First-principles data

We ran r2SCAN on CdLi4Ge2TeSe6 (space group C2) and found that its volume is 25 Å^3/atom.
When Pt16Re3Ti13N6 (space group Pm-3m) (spin polarization neglected) is calculated with r2SCAN, the volume is 13 Å^3/atom.
When Mg3Al14O24 (space group P-3m1) is calculated with r2SCAN, the volume is 9 Å^3/atom.
When MgCaCl4 (space group I41/a) is calculated with r²SCAN+rVV10, the volume is 24 Å^3/atom.
We ran r²SCAN+rVV10 on rock-salt barium telluride (space group Fm-3m) and found that its volume is 43 Å^3/atom. Measurements on it find a volume of 42.62 Å³/atom (diffraction).
When ZnAlPSe (space group R3m) is calculated with r²SCAN+rVV10, the volume is 21 Å^3/atom.
We ran r²SCAN+rVV10 on ScHfO3F (space group P21/c) and found that its volume is 11 Å^3/atom.
When kesterite ZnAg2SiS4 is calculated with r2SCAN, the volume is 21 Å^3/atom.
When Pd4Rh3Mn2Mg4Ba2 (space group R-3m) is calculated with r²SCAN+rVV10, the volume is 20 Å^3/atom.
When Ga2GeS2 (space group P-3m1) is calculated with r²SCAN+D4, the volume is 22 Å^3/atom.
We ran r2SCAN on GaScPr2O6 (space group P21/c) and found that its volume is 12 Å^3/atom.
When VO (space group Pm-3m) is calculated with r2SCAN, the volume is 10 Å^3/atom. Measurements on VO (Fm-3m) find a volume of 8.74 Å³/atom (diffraction).
When Al5CuTeS7 (space group P-3m1) is calculated with r²SCAN+rVV10, the volume is 21 Å^3/atom.
When ZnBe2Sr3Si3 (space group Cmcm) is calculated with r2SCAN, the volume is 22 Å^3/atom.
We ran r2SCAN on Co5Ni4 (space group I4/mmm) and found that its volume is 11 Å^3/atom.
When Sc3BO6 (space group Pnma) is calculated with r2SCAN, the volume is 11 Å^3/atom.
We ran r2SCAN on Cu2SrSi (space group Pmmn) and found that its volume is 19 Å^3/atom.
When Al2SbSe (space group R3m) is calculated with r²SCAN+D4, the volume is 27 Å^3/atom.
When Cu3Ti4Li2 (space group I4/mmm) is calculated with r²SCAN+rVV10, the volume is 15 Å^3/atom.
We ran HSEsol on rhombohedral copper scandium oxide and found that its volume is 12 Å^3/atom. In the lab, it shows a volume of 12.75 Å³/atom (diffraction).
We ran r²SCAN+rVV10 on Cs2RbBi2Ta3O12 (space group C2/m) and found that its volume is 19 Å^3/atom.
We ran r²SCAN+D4 on Ge16HF31 (space group P1) and found that its volume is 16 Å^3/atom.
When Na15LiRh8F48 (space group P3) is calculated with r2SCAN, the volume is 13 Å^3/atom.
When BiSnCo2VTi (space group I-4) (spin polarization neglected) is calculated with r2SCAN, the volume is 17 Å^3/atom.